Computed values

orthorhombic Ga3N2As in Imm2, No. 44 ([100], [010] shear strain component = +4.5%) was studied in DFT-LDA, where its computed band gap equals 0.0 eV.

Within r2SCAN meta-GGA, hexagonal FeWN2 in P-6m2, No. 187 is found to have a computed band gap of 0.0 eV.

Within PBE0, monoclinic Sb4STe5 in Pm, No. 6 (-1.5% strain applied along the [001] axis) is found to have a computed band gap of 0.8 eV.

tetragonal InAl2P3 in I-4m2, No. 119 (fixed InAl2As3 cell) was studied in DFT (PBEsol), where its computed band gap equals 1.5 eV.

Within DFT (PBE), layered perovskite SRO214 ((001) in-plane biaxial strain of -1.6%) is found to have a computed band gap of 0.0 eV.

SnGeO2 in Pmc21 was studied in rev-vdW-DF2, where its computed band gap equals 0.7 eV.

Within HSE06 hybrid DFT, orthorhombic CsCuO2 in Cmcm, No. 63 is found to have a computed band gap of 3.0 eV.

Within SCAN, Mo3P in I-42m (+1.6% uniaxial strain along [100]) is found to have a computed band gap of 0.0 eV. Measurements on unstrained Mo3P (I-42m) find a band gap of 0 eV (a metal, no gap).

ZnAl2ZrN4 in Pm was studied in GW (G₀W₀@PBE), where its computed band gap equals 3.5 eV.

Within r2SCAN meta-GGA, tetragonal Sr2H2ClBr in P4mm, No. 99 is found to have a computed band gap of 4.4 eV.

Sc2AlN3 in P-3m1 (+3% uniaxial strain along [1-100]) was studied in AM05, where its computed band gap equals 0.3 eV.

orthorhombic SnTeO4 in Cmmm, No. 65 was studied in PBE0@PBE, where its computed band gap equals 2.1 eV.

tetragonal Cs2BrCl in P4/mmm, No. 123 was studied in r2SCAN+rVV10, where its computed band gap equals 5.4 eV.

Mo2S3Se in P3m1 was studied in optB88-vdW, where its computed band gap equals 0.7 eV. Experimentally, Mo2S3Se (alloy, P63/mmc) has an optical gap of 1.79 eV (1 layer, photoluminescence).

Within r2SCAN meta-GGA, rhombohedral dibismuth triselenide in R-3m, No. 166 is found to have a computed band gap of 0.4 eV. Experiment gives it a band gap of 0.2 eV (trigonal layered, optical measurement).

orthorhombic barium lead oxide in Imma, No. 74 (+0.5% strain applied along the [100] axis) was studied in HSE06@PBE (remark: doubtful: the k-points may have missed a band edge, or a crossing of bands), where its computed band gap equals 0.5 eV.

EuTe in Fm-3m was studied in RPBE+U, where its computed band gap equals 0.0 eV. Experiment gives it an optical gap of 2.0 eV (NaCl structure, 300 K, absorption edge, optical absorption).

trigonal W2S3Se in P3m1, No. 156 (at p = 4.5 GPa) was studied in GW (G₀W₀@PBE), where its computed band gap equals 1.0 eV.

rhombohedral H2PbMoO6 in R-3, No. 148 (fixed H2SnMoO6 cell) was studied in DFT (PBEsol), where its computed band gap equals 1.0 eV.

Within r2SCAN meta-GGA, Heusler ZrCu2Al in Fm-3m is found to have a computed band gap of 0.0 eV.

monoclinic copper(I) chromite in C2/m, No. 12 (at p = 20 GPa) was studied in DFT (PBEsol), where its computed band gap equals 0.8 eV. Experiment gives CuCrO2 (R-3m) at ambient pressure a band gap of 3.2 eV.

CrNbS4 in P-6m2 was studied in r2SCAN+rVV10 (remark: doubtful), where its computed band gap equals 0.0 eV.

monoclinic hafnium(IV) chloride in P2/c, No. 13 was studied in HSE06@PBE, where its computed band gap equals 5.5 eV.

LiBiHf2O6 in C2/m (+0.8% biaxial strain in the (001) plane) was studied in HSE06@PBE, where its computed band gap equals 4.4 eV.

orthorhombic LaZn2Pt3 in Cmmm, No. 65 (+0.8% strain applied along the [010] axis) was studied in DFT (PBE), where its computed band gap equals 0.0 eV.

monoclinic Pd2GeBi in Cm, No. 8 (at p = 7.5 GPa) was studied in RPBE, where its computed band gap equals 0.0 eV.

tetragonal HfZrGeSiO8 in I-4, No. 82 was studied in HSE06 hybrid DFT, where its computed band gap equals 6.2 eV.

Within DFT (PBEsol), LaCoO3 in Imma (-1.5% biaxial strain in the (010) plane) is found to have a computed band gap of 0.0 eV. As measured, unstrained LaCoO3 (R-3c) has a band gap of 0.3 eV (at an unstated temperature, by optical conductivity).

orthorhombic silicon(IV) oxide in C2221, No. 20 ((100) in-plane biaxial strain of -3%) was studied in GLLB-SC, where its computed band gap equals 10.1 eV. Experimentally, unstrained SiO2 (phase not stated) has a band gap of 9.0 eV (300 K).

Within revTPSS, rhombohedral Ge2ZrSnO6 in R3m, No. 160 is found to have a computed band gap of 2.3 eV.

tetragonal zirconium oxide sulfide in P4/nmm, No. 129 (+1.5% biaxial strain parallel to (001), zero out-of-plane strain) was studied in HSE06@PBE, where its computed band gap equals 2.0 eV.

SiC5 in P3m1 was studied in HSE06@PBE, where its computed band gap equals 2.4 eV.